Calculated properties

## cubic perovskite CsHgF3 (space group Pm-3m), +1% biaxial strain in the (001) plane
PBE+D3(BJ) results
average volume per atom: 19.6 Å³/atom
expt.: unstrained CsHgF3 (Pm-3m): volume 19.09 Å³/atom (diffraction)

## Sc2InGaO6 (space group P-3m1, no. 164), (0001) biaxial strain, ε = -1.6%
PBEsol results
average electron effective mass: 0.30 m_e

## K2SeBr6 (potassium hexabromoselenate) (space group Fm-3m, no. 225), (001) biaxial strain, ε = +1%
PET-OMAD-S (machine-learned potential) results
strain-induced change in total energy: 0.321 meV/atom
average of the two in-plane principal stresses (tension taken as positive): 0.167 GPa

## VSSe (space group P3m1)
PBE+D3(BJ) results
remark: doubtful
density of states within about 0.2 eV of the Fermi energy: 0.628 states/eV per atom
maximum spin magnetic moment on a single atom: 0.521 μ_B

## GeSb2SeTe3, two-dimensional structure, uniaxially strained by -0.5% along a shortest lattice vector
LDA results
strain-induced change in total energy: 0.181 meV/atom
2D uniaxial stress σ (positive in tension): -0.528 N/m

## Nb4WSi (space group P4/mcc, no. 124)
MACE-MPA-0 (machine-learned potential) results
remark: without LO-TO splitting
highest optical phonon frequency at Γ: 293 cm⁻¹

## InAlN2 (space group C2, no. 5)
PBEsol results
⟨dNN⟩ (In site, 3-fold coordination): 2.138 Å

## FePtNi (space group P3m1, no. 156), (0001) biaxial strain, ε = -1%
PBEsol results
density of states within about 0.2 eV of the Fermi energy: 0.847 states/eV per atom
Fermi-surface average of vF: 4.134 10⁵ m/s
spin polarization near the Fermi level: -57.35 %
maximum spin magnetic moment on a single atom: 2.820 μ_B

## TiGeSi (space group Fdd2, no. 43), (001) biaxial strain, ε = +0.8%
PBEsol results
average volume per atom: 14.9 Å³/atom

## HgFeAl4Se8 (space group F-43m, no. 216), (001) biaxial strain, ε = +0.75%
PBEsol results
average volume per atom: 21.9 Å³/atom

## Hf2Ti2CrC5 (space group R-3m, no. 166), (0001) biaxial strain, ε = -1%
PBEsol results
density of states within about 0.2 eV of the Fermi energy: 0.248 states/eV per atom
strain-induced change in total energy: 3.879 meV/atom
average of the two in-plane principal stresses (tension taken as positive): -5.798 GPa

## Sn5C4Ge (space group R3m), at 10 GPa
MACE-MPA-0 (machine-learned potential) results
average volume per atom: 17.0 Å³/atom

## MoWO5 (space group I4mm)
PBEsol results
average volume per atom: 17.6 Å³/atom

## In3Al5N8 (space group Pm, no. 6), using the Ga3Al5N8 cell parameters
r²SCAN results
remark: without LO-TO splitting
highest optical phonon frequency at Γ: 925 cm⁻¹

## In4Ga4P5As3 (space group Cm, no. 8), Cm configuration, 50% heteroatomic pairs
PBE results
E_form: -0.28 eV/atom

## B3V3N8 (space group P-6, no. 174), uniaxial strain ∥ [1-100]: -4.5%
PET-MAD-S 1.6 (machine-learned potential) results
average volume per atom: 9.5 Å³/atom

## TaMoSiN (space group R3m, no. 160), 1.5 GPa
PBEsol results
density of states within about 0.2 eV of the Fermi energy: 0.486 states/eV per atom
Fermi-surface average of vF: 3.912 10⁵ m/s

## Li2CrO3 (space group C2/m, no. 12)
LDA results
remark: not the ground state
theoretical density: 4.042 g/cm3
mean nearest-neighbour distance: 1.915 Å
lattice parameter along the a axis: 4.829 Å
unit-cell edge length b: 8.353 Å
lattice constant c: 4.929 Å
lattice parameter β (conventional cell): 109.8 °

## LiTiWO5 (space group Amm2, no. 38)
CHGNet 0.3.0 (machine-learned potential) results
remark: without LO-TO splitting
highest optical phonon frequency at Γ: 680 cm⁻¹

## CsBi2 (space group Fd-3m, no. 227)
revPBE results
remark: doubtful
density of states within about 0.2 eV of the Fermi energy: 0.709 states/eV per atom

## h-boron nitride, (0001) biaxial strain, ε = -2%
rev-vdW-DF2 results
lowest zone-center optical phonon frequency (negative if imaginary): 35.83 cm⁻¹

## LaY2LuO6 (space group Pm), +6.75% shear strain between [001] and [010]
MACE-MPA-0+D3(BJ) (machine-learned potential) results
strain-induced change in total energy: 10.12 meV/atom
tangential stress: 3.418 GPa

## Cs2AuBiBr6 (space group P4/mmm), at 2 GPa
r²SCAN results
remark: doubtful
density of states within about 0.2 eV of the Fermi energy: 0.135 states/eV per atom

## TiV3O8 (space group Cm, no. 8), (001) plane strained biaxially by -3.6%, remaining dimensions unchanged
r²SCAN results
total magnetic moment per atom: 0.25 μ_B/atom